DFT results

RbGa3 (I-4m2) (+2.4% biaxial strain in the (100) plane) was studied in PBE, where its volume equals 27 Å³/atom.
Within PET-OMat-S (machine-learned potential), Bi₁₀Hf₃Mg₂Ba₃ (Amm2) is found to have a volume of 31 Å³/atom.
AgCl (P63mc) was studied in PET-OMat-S (machine-learned potential), where its volume equals 28 Å³/atom. Experiment gives AgCl (Fm-3m) a volume of 21.33 Å³/atom (diffraction).
Within PET-MAD-S 1.6+D3(BJ) (machine-learned potential), CdI2-type hafnium(IV) selenide (+0.8% uniaxial strain parallel to [11-20]) is found to have a volume of 25 Å³/atom.
orthorhombic dinickel germanide was studied in PBEsol, where its volume equals 11 Å³/atom.
Within LDA, tetragonal lead titanium oxide is found to have a volume of 12 Å³/atom. In experiments on it, the volume is 12.66 Å³/atom (90 K, diffraction).
Within PBE+U, Rb2Nb4Cr2O13 (C2/m) is found to have a volume of 15 Å³/atom.
Within GFN1-xTB (tight binding), ordered Ge₀.₅Si₁.₅C₃ (R3m) (under 0.5 GPa) is found to have a volume of 11 Å³/atom.
Si₄CSn₃ (Pm) (under 1 GPa) was studied in PBEsol, where its volume equals 21 Å³/atom.
Within r2SCAN+D3(BJ), Bi₂Sb₂S₃Se₃ (R3m) (under 4 GPa) is found to have a volume of 24 Å³/atom.
HfSSe (P3m1) (-1.5% uniaxial strain along [0001]) was studied in rev-vdW-DF2, where its volume equals 23 Å³/atom.
Within PBE, BiNa₂SbO₆ (R3) (ε_biax = +1% in the (0001) plane) is found to have a volume of 15 Å³/atom.
AgNaClBr (R3m) (ε_biax = +1% in the (0001) plane) was studied in PBE, where its volume equals 25 Å³/atom.
Ce (Im-3m) was studied in PBEsol, where its volume equals 25 Å³/atom. When Ce (Fm-3m) is measured, the volume is 34.37 Å³/atom (diffraction).
α′-FeCo was studied in LDA, where its volume equals 11 Å³/atom. Measurements on it find a volume of 11.66 Å³/atom (diffraction).
Within PBE, Y₃BAs₄ (P3m1) (under 8 GPa) is found to have a volume of 25 Å³/atom.